Co1 Ge1 Mg1 O4 (#74), substitutional gallium impurity at the germanium site, 1 of 4 replaced | PBEsol | substitution energy: -0.3 eV
Ge2 Ni1 Pd1 (#31) | PBEsol | volume: 15 Å³/atom
ferroelectric NaNO$_2$(010), 8.2 Å slab | HSE06@PBE | electron affinity: 3.7 eV
Al2 Ga1 N3 (#186), substitutional carbon impurity at the nitrogen site (next to 1 Al and 3 Ga), 16.7% C doping | revPBE | theoretical widest gap near the Fermi level: 1.500 eV | theoretical gap between filled and empty levels: 0.000 eV [lab value: Al2 Ga1 N3 (alloy, P63mc): band gap = 4.87 eV (film, optical transmittance and reflectance)]
HfTiSi (Cmcm), (001) surface, 8.6 Å film | PBEsol | surface energy: 1.6 J/m2
palladosilicide (Pd$_2$Si) | PBE | formation energy: -0.7 eV/atom [lab value: formation enthalpy = -0.8297 eV/atom]
Cd2 Mg1 S3 Te1 Zn1 (#6) | r2SCAN | lattice constant a: 6.770 Å | lattice constant b: 4.189 Å | lattice constant c: 7.181 Å
Co3 Fe2 Ni3 (#99), substitutional platinum impurity at the cobalt site (next to 4 Co, 4 Fe and 4 Ni), 8.33% Pt doping | PBEsol | density of states within about 0.4 eV of the Fermi level: 0.907 states/eV per atom | spin polarisation near the Fermi level: -42.43 % | net spin moment of the cell: 46.09 μB | largest spin moment on one atom: 2.680 μB
Pt3 Rh1 (#221) | PBEsol | volume: 15 Å³/atom
Ge1 O4 Si1(010) (#7), 7.1 Å slab | PET-OMAD-S (machine-learned potential) | surface energy: 1.5 J/m2
BaFe2Al9 (P6/mmm), Ga substituting for Fe, 1 in 4 | PBE | lattice constant a: 8.024 Å | lattice constant c: 4.037 Å | mean distance from the doped site to its 9 nearest neighbours: 2.633 Å | change in volume per atom: 3.048 %
CoCu (P2/m), (001) surface, 6.1 Å film | r2SCAN | magnetic moment: 0.9 μB/atom